DFT results

Within PET-OMAD-S (machine-learned potential), HgZnTe2 [P-4m2] (remark: without LO-TO splitting) is found to have a top zone-centre optical mode of 173 cm^-1. Within GGA-PBEsol, TiRuAgCu [I-4m2] (remark: without LO-TO splitting) is found to have a top zone-centre optical mode of 244 cm^-1. B2 TiRu [Pm-3m] was studied in LDA, where its density of electronic states g(E) within roughly 0.2 eV on either side of the Fermi level equals 0.265 states/eV per atom, its average Fermi velocity equals 7.308 10⁵ m/s, its isotropically averaged Drude plasma energy equals 5.087 eV and its ⟨ρλ⟩ (orientational average) equals 13.84 10⁻¹⁶ Ω m². Within GGA-PBEsol, AlBP2 [P-4m2] (-2.25% biaxial strain parallel to (110), zero out-of-plane strain) (remark: without LO-TO splitting) is found to have a top zone-centre optical mode of 694 cm^-1. As measured, Au (Fm-3m) has a shear modulus of 27.5 GPa and a Young's modulus of 77 GPa (298 K, commercial purity). Within GGA-PBEsol, 4H-Au [P63/mmc] is found to have a density of electronic states g(E) within roughly 0.2 eV on either side of the Fermi level of 0.295 states/eV per atom, an average Fermi velocity of 12.88 10⁵ m/s, a G_Hill of 26.57 GPa, a Young's modulus E in the Hill approximation of 75.87 GPa, an elastic stiffness constant C11 of 223.0 GPa and an elastic stiffness constant C12 of 167.3 GPa. NiIn2 [I4/mcm] was studied in GGA-PBEsol, where its density ρ equals 8.828 g/cm³, its mean nearest-neighbour distance equals 2.702 Å, its unit cell dimension a equals 6.336 Å, its cell parameter along the c axis equals 5.405 Å and its average of the 10 shortest interatomic distances from the Ni site equals 2.702 Å. Within GGA-PBEsol, Mo2PtCu [P4mm] is found to have a compression modulus of 252 GPa. When MgAg (Pm-3m) is measured, the volume is 16.85 Å³/atom (diffraction). Within PET-OMAD-S (machine-learned potential), B2 MgAg [Pm-3m] is found to have a volume of 17.7 Å3/atom. SiSe2 [P3221] was studied in LDA, where its average electron effective mass equals 0.42 m_0. In the lab, ZrCu2Zn (Fm-3m) shows a volume of 14.75 Å³/atom (diffraction). ZrCu2Zn [Fm-3m] was studied in GGA-PBEsol, where its volume equals 14.4 Å3/atom. In the lab, Sr2PdO3 (Immm) shows a volume of 15.05 Å³/atom (diffraction). Sr2PdO3 [Immm] was studied in LAK, where its volume equals 15.7 Å3/atom. Within MACE-MPA-0 (machine-learned potential), Ta2VN3 [P-62m] is found to have a frequency of the lowest Γ-point optical mode (negative values denote imaginary frequencies) of 69.78 cm^-1.